[r2SCAN+rVV10] AgCs2SbSe4 [P-1]: atomic volume = 34 A^3/atom
[r2SCAN] Be3MoN4 [P-43m], (110) surface: γ_surf = 2.2 J m-2
[r2SCAN+D4] Zr2Hf2C3Cl2 [P-3m1]: D_calc = 7.60 g/cm3, energy relative to the most stable decomposition products = 27 meV/atom, density of states at the Fermi level = 0.47 per eV per atom
[r2SCAN] Hg3Ba5 [P6_3/mcm]: site magnetic moment (max.) = 0.28 Bohr magnetons, volume magnetization μ0M = 0.02 T, unsigned degree of spin polarisation at EF = 16 %, energy by which FM order is favored over the best competing order = -21 meV per magnetic atom
[r2SCANh] Nb5Ba3O14N [P4bm]: net magnetic moment μ = 0.0 μ_B/atom
[Boltzmann equation in PET-MAD, on a structure that the potential relaxed and DFT didn't] AlLiO2 [R-3m], temperature: 300: κC/(κP + κC) at 300 K (phonon BTE, ML potential) = 1.86 %, Γ_4ph/Γ_total of heat-carrying modes (300 K, BTE, ML potential) = 14.2 %, thermal-conductivity-weighted median phonon mean free path at 300 K from the BTE with a machine-learning interatomic potential = 15.1 nm, a-axis lattice thermal conductivity at 300 K (BTE, machine-learned potential) = 29.85 W/(m·K), lattice contribution to the thermal conductivity along b at 300 K (Boltzmann transport, ML interatomic potential) = 29.85 W/(m·K), c-axis phonon thermal conductivity κph at T = 300 K (Boltzmann transport equation, MLFF) = 10.50 W/(m·K); vs experiment: AlLiO2 (P41212): thermal conductivity = 13.5 W/(m K) (300 K, experimental value quoted from Ortiz et al.)
[r2SCAN] Sr3C6F5 [P-6m2]: energy relative to the most stable decomposition products = 41 meV/atom, density of states at the Fermi level = 0.12 per eV per atom
[r2SCAN] W2SnO8 [P2/c], (111) face: γ_surf = 0.6 J m-2
[r2SCAN] RuCaO3 [Pnma]: bulk modulus K = 194 GPa
[r2SCAN] Al10NiMgTl2F36 [P3m1]: D_calc = 3.43 g/cm3, energy relative to the most stable decomposition products = 11 meV/atom, E_coh per atom = 5.18 eV atom⁻¹
[r2SCAN] Zn12Cu3Ca2Li2 [R-3m]: heat of formation = -0.2 eV atom⁻¹
[r2SCAN] Be4ZnS5 [I-4], temperature: 300: r2SCAN BTE lattice thermal conductivity along c at 300 K = 29.50 W/(m·K)
[HSE06+D3] orthorhombic Ga2Se3 [Imm2]: heat of formation = -0.7 eV atom⁻¹; vs experiment: Ga2Se3 (phase not stated): formation enthalpy = -405.85 kJ/mol (298 K)
[r2SCAN+U] FeMnYO5 [Pbam] (remark: without scattering by spins): r2SCAN+U phonon thermal conductivity in the a direction at 300 K from Boltzmann transport theory = 7.10 W/(m·K), r2SCAN+U phonon thermal conductivity in the b direction at 300 K from the Boltzmann transport equation = 10.24 W/(m·K), c-axis lattice thermal conductivity at 300 K from the Boltzmann transport equation with r2SCAN+U = 12.42 W/(m·K), maximum directional κL at 300 K from the r2SCAN+U phonon Boltzmann transport equation = 12.42 W/(m·K), orientation-averaged κph at 300 K with all elements monoisotopic (Boltzmann transport, r2SCAN with a Hubbard U correction) = 9.96 W/(m·K)
[DD-r2SCANH with spin-orbit coupling] ZnSiF6 [R-3]: calculated VBM–CBM gap = 12.8 eV
[r2SCAN+rVV10, with independent particles] InBiO2 [R-3m]: film extinction coefficient at 193 nm = 1.14, film refractive index at 193 nm = 1.41
[r2SCANh] InMg3Sb5Se6S6 [Cm]: calculated energy gap including spin-orbit interaction = 1.98 eV, D_calc = 4.20 g/cm3, energy relative to the most stable decomposition products = 41 meV/atom
[r2SCAN] Zr5Si4O2S4 [I4mm], spin-orbit: if heavy: ρph(300 K) along the most conductive axis = 26.43 μΩ·cm, ratio of the resistivity along the least conductive direction to that along the most conductive = 179.13, electrical resistivity due to phonon scattering at 77 K in the Ziman approximation, using r2SCAN with any correction for spin-orbit interaction = 3.30 μΩ·cm, r2SCAN phonon-limited temperature coefficient of resistivity α at 300 K with any correction for spin-orbit coupling = 0.414 % per K, Drude relaxation time at 300 K (r2SCAN, with any spin-orbit correction) = 21.1 fs, unscreened plasma frequency (r2SCAN, spin-orbit corrected where applicable) = 2.42 eV
[r2SCAN] Al4RhCaAs2 [R-3m]: net magnetic moment μ = 0.0 μ_B/atom
[r2SCAN] MoOF4 [I4], (130) face: γ_surf = 0.1 J m-2
[r2SCAN] ZnAl4 [I4/m]: shear modulus = 34 GPa, Young's modulus E = 89 GPa
[PBEsol] SnInBa4Sb2O12 [R-3m]: heat of formation = -2.2 eV atom⁻¹
[r2SCAN] Al4NiCaGe2 [R-3m]: heat of formation = -0.5 eV atom⁻¹
[r2SCAN] Ni4Ge5Te3 [P-1]: D_calc = 7.52 g/cm3, energy relative to the most stable decomposition products = 92 meV/atom, E_coh per atom = 3.84 eV atom⁻¹, density of states at the Fermi level = 0.25 per eV per atom
[HSE06] CdZnSbAs [Pca21]: calculated VBM–CBM gap = 0.5 eV
[r2SCAN+rVV10] Bi4Cu2Te [R-3m]: bulk modulus K = 45 GPa
[r2SCAN] Fe3Al4Ti9N16 [P3m1], wavelength: 555, thickness: 200: b* = 7, C* = 11, flat-surface solar absorptance = 47 %, T_vis (daylight, 200 nm thick film) = 0.00 %
[B3LYP] Li2Ti3Pd2AuInAl2 [P3m1]: site magnetic moment (max.) = 1.06 Bohr magnetons, volume magnetization μ0M = 0.00 T
[phonons alone in r2SCAN, at 300 K] Zr2BS MAX phase, spin-orbit: if heavy: phonon-limited electrical resistivity at 300 K (r2SCAN, including any spin-orbit correction) = 27.68 μΩ·cm, electron λ_mfp (300 K, r2SCAN, any SOC correction applied) = 5.9 nm
[r2SCAN] CoY3O [Pnma]: site magnetic moment (max.) = 1.05 Bohr magnetons, volume magnetization μ0M = 0.00 T, unsigned degree of spin polarisation at EF = 0.00 %, energy by which FM order is favored over the best competing order = -26.6 meV per magnetic atom
[HSE06] SrMnO3 [Pm-3m]: calculated VBM–CBM gap = 2.0 eV; vs experiment: SrMnO3 (4H hexagonal perovskite, P63/mmc): band gap = 2.5 eV (film, UV-Vis transmission)
[r2SCAN+rVV10] GaCuSiP2S [P3_1]: shear modulus = 55 GPa, Young's modulus E = 138 GPa